According to MACE-MPA-0 (machine-learned potential), orthorhombic GeSi4C4Sn (space group Imm2, orthorhombic) (-1% biaxial strain in the (001) plane) has a cell volume per atom of 12.9 Å³/atom. At the LDA level, a free-standing 2D crystal of ZrSSe (remark: doubtful: the result may have an error that comes from the set-up or the analysis) shows an effective mass of electrons of 0.39 m_e. According to LDA (VWN), hcp Mg (space group P63/mmc) has a density of electronic states g(E) within roughly 0.2 eV on either side of the Fermi level of 0.442 states/eV per atom. At the PBE level, D022 VPd3 (space group I4/mmm) (remark: not the ground state) shows a net magnetic moment μ of 0.11 μ_B/atom. In experiments on Mo2Se3Te (alloy, P63/mmc), the optical gap is 1.42 eV (1 layer, photoluminescence peak). At the PBE0@PBE level, Mo2Se3Te (space group P3m1) shows a computed direct gap Eg,dir of 2.363 eV. According to rev-vdW-DF2, Ge5HfN8 (space group I-4) has a heat of formation of -0.30 eV/atom. At the PBEsol level, orthorhombic SnGeSi2O8 (space group Imm2, orthorhombic) (-1% biaxial strain in the (010) plane) shows a directionally averaged hole effective mass (harmonic mean) of 1.315 m_e, an elastic strain energy of 4.183 meV/atom and an average in-plane stress (tensile positive) of -7.383 GPa. When MnP (MnP type, Pnma) is measured, the saturation moment per atom is 0.65 μB (saturation magnetisation). At the optB88-vdW level, MnP (space group P63/mmc) (remark: not the ground state) shows a net magnetic moment μ of 0.93 μ_B/atom. In the lab, ZnTe (phase not stated) shows a band gap of 2.26 eV (300 K, direct; zincblende and wurtzite not distinguished). At the PBE+D3(BJ) level, NaCl-type zinc telluride shows a computed bandgap of 0.00 eV. According to GFN1-xTB (tight binding), orthorhombic W3NbS8 (space group Cmcm, orthorhombic) has a computed bandgap of 0.00 eV. At the PBEsol level, Hf2VRh (space group P4/mmm) shows a volumetric mass density of 12.61 g cm⁻³, an avg. NN distance rNN of 2.793 angstrom, a cell parameter a of 3.205 angstrom, a lattice parameter c of 6.548 angstrom and a mean bond length between the Rh site and its 8 nearest neighbours of 2.791 angstrom. According to PBEsol, calcite-type ferric borate (space group R-3c, rhombohedral) (+1.6% uniaxial strain along [0001], other dimensions held) (remark: not the ground state) has a net magnetic moment μ of 0.94 μ_B/atom. According to PBE0@PBE, trigonal Ga4TeSe2S (space group P3m1, trigonal) (P3m1 order with 12% unlike pairs) has a computed bandgap of 1.68 eV. At the PBE+U level, tetragonal MnMgK2F6 (space group P4/mmm, tetragonal) shows a heat of formation of -3.30 eV/atom. According to PET-MAD-S 1.6 (machine-learned potential), Cu3Au-type ZnPt3 has a polycrystalline shear modulus in the Voigt-Reuss-Hill approximation of 68.21 GPa, an aggregate Young's modulus Y (VRH) of 184.7 GPa, an elastic tensor component C11 of 264.5 GPa, an elastic tensor component C12 of 183.5 GPa, an elastic tensor component C44 of 96.71 GPa and a Voigt-Reuss-Hill Poisson ratio ν_VRH of 0.354. At the PET-OMat-S (machine-learned potential) level, monoclinic AlIn2N2As (space group Pm, monoclinic) (remark: without LO-TO splitting) shows a highest-frequency Γ mode without LO–TO splitting of 602 cm-1.